Computed values

Within DFT (LDA), SeI2 [P42/mnm] is found to have an effective mass of electrons of 0.39 m₀.

Within DFT-PBE, YNbO<sub>4</sub> [P2<sub>1</sub>/c, no. 14] (+1.2% uniaxial strain along [001]) (remark: doubtful: the differences between the cells may be largely numerical noise or rounding) is found to have an effective mass of electrons of 0.70 m₀.

Cs<sub>2</sub>SnGeBr<sub>3</sub>Cl<sub>3</sub> [Pmmm, no. 47] (+1.5% biaxial strain in the (001) plane) was studied in PET-OMAD-S+D3(BJ) (machine-learned potential), where its total energy per atom referenced to zero strain equals 2.897 meV/atom and its mean in-plane stress (negative in compression) equals 0.930 GPa.

Within DFT-PBEsol, SrCeH<sub>6</sub> [R-3m, no. 166] (+1.12% shear strain between [0001] and [1-100]) (remark: doubtful) is found to have a density of states N(E) averaged over approximately E<sub>F</sub> ± 0.2 eV of 0.339 states/eV per atom and an electron spin polarization in an energy window around E<sub>F</sub> of 58.06 %.

Within DFT-PBE, Tl<sub>2</sub>TaNbO<sub>6</sub> [P4/mmm, no. 123] (+3% uniaxial strain along [110]) (remark: doubtful: it includes the strain energy of another functional's geometry) is found to have a total energy per atom referenced to zero strain of 3.032 meV/atom.

Within PW91, Hg<sub>3</sub>S<sub>2</sub>Se [P3m1, no. 156] is found to have a bulk modulus of 48 GPa.

Within PET-OMat-S (machine-learned potential), In2Ga2AlSb5 [R3m] is found to have a minimum optical phonon frequency ω<sub>min</sub> at the Γ point (imaginary modes negative) of 26.12 cm^-1.

A 2D slab of Mo<sub>2</sub>SeTe<sub>3</sub> (+0.5% uniaxial strain in its plane, at right angles to a shortest lattice vector) was studied in hybrid DFT (HSE06) (remark: doubtful), where its electron affinity equals 3.4 eV.

Within SevenNet-l3i5 (machine-learned potential), CuZn5O6 [P-4m2] is found to have a bulk modulus of 130 GPa.

In experiments on PbTe (Fm-3m), the volume is 33.73 Å³/atom (diffraction). rock-salt PbTe was studied in DFT-PBE, where its atomic volume equals 35 Å³ per atom.

CaMgGe [F-43m] was studied in SevenNet-0 (machine-learned potential), where its minimum optical phonon frequency ω<sub>min</sub> at the Γ point (imaginary modes negative) equals 180.5 cm^-1.

KNaAl<sub>2</sub>Te<sub>4</sub> [I422, no. 97] (+3% uniaxial strain along [001]) was studied in DFT-PBEsol, where its lattice parameter a equals 8.273 angstrom, its cell parameter along the c axis equals 7.049 angstrom, its crystal density equals 4.312 g/cc, its average distance from each atom to its closest neighbor equals 2.877 angstrom, its min. Te–1NN distance equals 2.662 angstrom and its maximum first-shell bond length around tellurium equals 2.662 angstrom.

InS [C2/m, no. 12] (-1% biaxial strain in the (001) plane) was studied in PBE+D3(BJ), where its minimum optical phonon frequency ω<sub>min</sub> at the Γ point (imaginary modes negative) equals 56.42 cm^-1.

Within DFT-PBE, Mn<sub>2</sub>Pt<sub>2</sub>GaBi [R3m, no. 160] (spins ferromagnetic) is found to have an atomic volume of 20 Å³ per atom.

TiTaGe<sub>2</sub>Si<sub>2</sub> [F222, no. 22] was studied in PET-OMAD-S (machine-learned potential), where its bulk modulus equals 148 GPa.

In4Al2NSb5 [P3m1] was studied in DFT (r2SCAN), where its formation energy from the elements equals 0.0 eV per atom.

Measurements on unstrained ZrO2 (phase not stated) find a refractive index of 2.19 and a size of the birefringence of 0.07. Measurements on unstrained ZrO2 (tetragonal, P42/nmc) find an electronic permittivity of 4.9 (orientation average). anatase-type ZrO<sub>2</sub> (-0.5% uniaxial strain along [001]) was studied in DFT-PBEsol, where its minimum optical phonon frequency ω<sub>min</sub> at the Γ point (imaginary modes negative) equals 128.8 cm^-1, its average high-frequency dielectric constant equals 4.479, its static refractive index n(0) averaged over directions equals 2.116 and its birefringence (n<sub>e</sub> − n<sub>o</sub>) equals -0.050.

HfNb<sub>3</sub>O<sub>8</sub> [Immm, no. 71] (-2.4% biaxial strain in the (001) plane) was studied in DFT (r2SCAN), where its atomic volume equals 12 Å³ per atom.

A sheet of WS2 (+2% biaxial strain in its plane) was studied in DFT-PBE, where its ionisation energy equals 5.6 eV.

Within DFT-PBE, VZn<sub>3</sub> [Pm-3m, no. 221] (-4.5% biaxial strain in the (001) plane) (remark: without LO-TO splitting) is found to have a highest Γ-point phonon frequency of 295 cm^-1.

rock-salt ZnS was studied in PET-OMat-S (machine-learned potential), where its energy relative to the R3m (form 1) phase equals 321.4 meV/atom.

Within DFT (LDA), HfTa<sub>2</sub>C<sub>3</sub> [Immm, no. 71] (-1% biaxial strain in the (001) plane) is found to have an atomic volume of 11 Å³ per atom.

Rb<sub>2</sub>WTlF<sub>6</sub> [Fm-3m, no. 225] was studied in DFT-PBEsol, where its atomic volume equals 20 Å³ per atom.

GaVO<sub>2</sub>Se<sub>2</sub> [P-6m2, no. 187] was studied in DFT (LDA) (remark: doubtful), where its density of states N(E) averaged over approximately E<sub>F</sub> ± 0.2 eV equals 0.553 states/eV per atom.